Computed values

Al1 Ge1 Zr2 [Amm2] by r2SCAN -> density ρ 6.10 g cm⁻³, decomposition energy (negative if stable) 13 meV per atom, cohesive energy E_c 5.49 eV per atom, DOS(E_F) 0.46 per eV per atom
Be2 H1 P1 [Pm] by HSE06 -> volume per atom 11.0 Å³ per atom
Ti5Ni2Zn4 [I4/mmm] by r2SCAN (remark: the magnetic order is undecided) -> net spin moment 0.07 μB per atom
Ru12 Si7 U2 [P6̄] by r2SCAN -> volume per atom 14.7 Å³ per atom
Cd2SeS [I-42d] by the study of doping limits (r²SCAN+rVV10, against HSE06's band edges) -> p-type doping limit relative to the valence band maximum -0.13 eV, n-type Fermi-level limit below E_C -0.87 eV
BaAuSb [P63/mmc], (11-24) surface by r2SCAN -> surface energy γ 0.57 J/m²
Bi3 Er1 O6 [R3̄] by HSE06 (remark: 4f moments left out) -> net spin moment 0.00 μB per atom
Th2 Tl1 [I4/mcm], (101) face by r2SCAN -> work function Φ 3.25 eV
As1 Nb1 O5 [P4/n] by r²SCANh -> calculated band gap 4.68 eV
La7TmNb24O72 [Cm] by HSE06 (remark: 4f levels left out) -> calculated fundamental gap including spin–orbit effects 3.29 eV
Pb1 S1 [Cmcm] by HSE06+D3 -> volume per atom 24.6 Å³ per atom [measured: Pb1 S1 (Fm-3m): volume 25.86 Å³/atom (120 K, diffraction)]
η′-Cu₆Sn₅, (201̄) face by r2SCAN -> surface energy γ 0.87 J/m²